Calculated properties

W5Mo4Fe [P4/mmm] by SevenNet-l3i5 (machine-learned potential) (remark: without LO-TO splitting) -> highest-frequency Γ mode without LO–TO splitting 196 cm-1
PbSr₄Te₅ [I4/mmm] by SevenNet-l3i5 (machine-learned potential) (remark: without LO-TO splitting) -> highest-frequency Γ mode without LO–TO splitting 118 cm-1
Al₄BAs₄Sb [R3m] by MACE-MPA-0 (machine-learned potential) (remark: without LO-TO splitting) -> highest-frequency Γ mode without LO–TO splitting 446 cm-1
VTlBa₂O₆ [R-3] by PET-OMAD-S (machine-learned potential) (remark: without LO-TO splitting) -> highest-frequency Γ mode without LO–TO splitting 726 cm-1
Bi2TeO6 [Aea2] by PET-OMat-S (machine-learned potential) (remark: without LO-TO splitting) -> highest-frequency Γ mode without LO–TO splitting 702 cm-1
Al₉CoRuNb [R3] by PET-OMat-S (machine-learned potential) (remark: without LO-TO splitting) -> highest-frequency Γ mode without LO–TO splitting 400 cm-1
MoLi₂Se₄ [Fd-3m] by DFT-PBEsol (remark: without LO-TO splitting) -> highest-frequency Γ mode without LO–TO splitting 339 cm-1
BiInCsH [P3m1] by MACE-MPA-0 (machine-learned potential) (remark: without LO-TO splitting) -> highest-frequency Γ mode without LO–TO splitting 1346 cm-1
Cd₃SbI₃ [Pm] by PET-OMat-S (machine-learned potential) (remark: without LO-TO splitting) -> highest-frequency Γ mode without LO–TO splitting 184 cm-1
TaW2Pt [Fm-3m] by PET-OMat-S (machine-learned potential) (remark: without LO-TO splitting) -> highest-frequency Γ mode without LO–TO splitting 171 cm-1
NaLiPb2Cl6 [R3] by DFT-PBEsol (remark: without LO-TO splitting) -> highest-frequency Γ mode without LO–TO splitting 231 cm-1
Ni₄PdSr [P-6m2] by PET-OMat-S (machine-learned potential) (remark: without LO-TO splitting) -> highest-frequency Γ mode without LO–TO splitting 261 cm-1
ordered Hg₀.₅Cd₀.₅S [R3m] by DFT-r2SCAN (remark: without LO-TO splitting) -> highest-frequency Γ mode without LO–TO splitting 291 cm-1
Rb3K2LiAs2 [R-3m] by DFT-PBEsol (remark: without LO-TO splitting) -> highest-frequency Γ mode without LO–TO splitting 465 cm-1
ZnSnO₂ [P2₁/m] by MACE-MPA-0+D3(BJ) (machine-learned potential) (remark: without LO-TO splitting) -> highest-frequency Γ mode without LO–TO splitting 545 cm-1
Li6UO6 [R-3m], +3% uniaxial strain along [1-100], other dimensions held by DFT-r2SCAN (remark: without LO-TO splitting) -> highest-frequency Γ mode without LO–TO splitting 706 cm-1
antiperovskite InLa₃N, +3% biaxial strain parallel to (001) by AM05 (remark: without LO-TO splitting) -> highest-frequency Γ mode without LO–TO splitting 362 cm-1
tetragonal MgF₂, +1% biaxial strain parallel to (110) by DFT-PBEsol (remark: without LO-TO splitting) -> highest-frequency Γ mode without LO–TO splitting 491 cm-1; vs observed: unstrained MgF2 (rutile, P42/mnm): highest zone-centre phonon 511.2 cm⁻¹ (single crystal, 300 K, Raman spectroscopy)
CoW₄Ta₅ [P4/mmm] by PET-OMat-S (machine-learned potential) (remark: without LO-TO splitting) -> highest-frequency Γ mode without LO–TO splitting 206 cm-1
Ga₃In₃AsN₅ [Pm] by GFN1-xTB (tight binding) (remark: without LO-TO splitting) -> highest-frequency Γ mode without LO–TO splitting 499 cm-1
YTiAu6 [Pmm2] by SevenNet-l3i5 (machine-learned potential) (remark: without LO-TO splitting) -> highest-frequency Γ mode without LO–TO splitting 156 cm-1
NbZrSi₂Sb₂ [P4mm] by PET-OMAD-S (machine-learned potential) (remark: without LO-TO splitting) -> highest-frequency Γ mode without LO–TO splitting 329 cm-1
Sn₃Mg₄S₇ [Imm2] by PET-OMAD-S (machine-learned potential) (remark: without LO-TO splitting) -> highest-frequency Γ mode without LO–TO splitting 313 cm-1
CuRhZr₄ [Cmmm] by PET-MAD-S 1.6 (machine-learned potential) (remark: without LO-TO splitting) -> highest-frequency Γ mode without LO–TO splitting 222 cm-1